Computed values

Formula; Space group; Case; observed; Method; Remark; Bulk modulus B_0 [GPa]
Pb8SeTe7; C2/m; -; -; PET-MAD-S 1.6 (machine-learned potential); -; 39
hexagonal close-packed titanium; -; -; bulk modulus = 108 GPa (hcp); DFT-PBE; -; 112
MgTe; Fm-3m; -; -; DFT-r2SCAN; -; 50
Cd6S5Se; P3m1; -; -; DFT-PBEsol; -; 60
RuVSb; F-43m; lattice fixed to that of NbRuSb; -; PET-OMat-S+D3(BJ) (machine-learned potential); -; 91
CoTi; Pm-3m; -; bulk modulus = 154 GPa; DFT-PBEsol; not the ground state; 177
zinc oxide; F-43m; -; ZnO (P63mc): bulk modulus = 141.4 GPa; DFT (LDA); -; 163
TiHf4CN4; R3m; -; -; SevenNet-l3i5 (machine-learned potential); -; 243
germanium; Ia-3; -; Ge (Fd-3m): bulk modulus = 77 GPa (experimental reference value); PET-OMat-S (machine-learned potential); -; 54
cuprite (cuprous oxide); -; -; bulk modulus = 110 GPa (cuprite, 300 K, adiabatic); DFT-r2SCAN; -; 130
PtCoSi; F-43m; -; -; DFT-PBE; -; 200
L12 Cu3Au; Pm-3m; -; bulk modulus = 152 GPa; DFT-PBEsol; -; 171
tungsten tetraboride; Immm; -; WB4 (hexagonal hP10, P63/mmc): bulk modulus = 262.5 GPa (single crystal, 295 K, single-crystal X-ray diffraction under pressure to 54 GPa); MACE-MPA-0 (machine-learned potential); -; 263
InGaScAlS6; R3; -; -; SevenNet-0 (machine-learned potential); -; 77
CaMg2Sb2; P-3m1; -; -; PBEsol+D3(BJ)-ATM; -; 47
HgBaAsF; P4/nmm; -; -; DFT-PBEsol; -; 50
AlGa2Sb3; I-4m2; -; -; PET-MAD-S 1.6+D3(BJ) (machine-learned potential); -; 52
GaInSe2; P-3m1; -; -; PET-OMAD-S+D3(BJ) (machine-learned potential); -; 36
WC-type hafnium nitride; -; -; HfN (Fm-3m): bulk modulus = 260 GPa; DFT-PBEsol; -; 255
Ge5C3; P-43m; -; -; PET-MAD-S 1.6 (machine-learned potential); -; 129
ZnCd3S3Se; P3m1; -; -; DFT-PBE; -; 54
AuPS4; I-4; -; -; DFT-r2SCAN; -; 26
MoWS2Se2; P-6m2; -; -; MACE-MPA-0+D3(BJ) (machine-learned potential); -; 61
SnSi4C5; Imm2; -; -; PET-OMAD-S (machine-learned potential); -; 193
Mg3Hg4S2Se5; R3m; -; -; PET-OMAD-S (machine-learned potential); -; 50
Cu6S2HCl; C2; -; -; PET-OMat-S (machine-learned potential); -; 82
L12 NbZn3; Pm-3m; -; -; SevenNet-0 (machine-learned potential); -; 133
ZrHfN2; P4/mmm; -; -; DFT (LDA); -; 296
ScCuSi2O6; C2/c; -; -; MACE-MPA-0 (machine-learned potential); -; 39
Al5InSb6; Pmm2; -; -; PET-MAD-S 1.6 (machine-learned potential); -; 49
trigonal Te; P3121; -; bulk modulus = 23 GPa (298 K, isothermal); DFT-PBEsol; -; 37
Mo3TaN4; R-3m; -; -; PET-OMat-S (machine-learned potential); -; 314